Computed values

With GW (G0W0@PBE), we obtain for ordered AlP0.2As0.8 (R3m) a calculated smallest direct gap of 2.885 eV.
Calculations on KAs (potassium arsenide) (P212121) (at 3 GPa) with HSE06@PBE yield a calculated smallest direct gap of 1.494 eV.
With rev-vdW-DF2, we obtain for Sn4AsF4Cl (Cm) (at 4.5 GPa) (remark: doubtful: the gap is so narrow that the bands may be crossed or inverted) a calculated smallest direct gap of 0.091 eV.
With HSE06, we obtain for a sheet of ScSb3Se2Te4 (+4.8% uniaxial strain in its plane, at right angles to a shortest lattice vector) a calculated smallest direct gap of 1.490 eV.
When BeO (P63mc) is measured, the band gap is 10.6 eV (wurtzite). Calculations on wurtzite beryllium oxide with HSE06@PBE yield a calculated smallest direct gap of 9.507 eV.
With HSE06, we obtain for ScInAlN3 (Cm) (-3.6% biaxial strain in the (001) plane) a calculated smallest direct gap of 2.999 eV.
Measurements on ZnS0.2Se0.8 (P63mc) find a band gap of 2.84 eV (nanostructure, UV-vis absorption edge). Calculations on ordered ZnS0.2Se0.8 (R3m) with WC yield a calculated smallest direct gap of 1.428 eV.
Calculations on barium selenate (F-43m) (at 5 GPa) with HSE06@PBE yield a calculated smallest direct gap of 5.376 eV.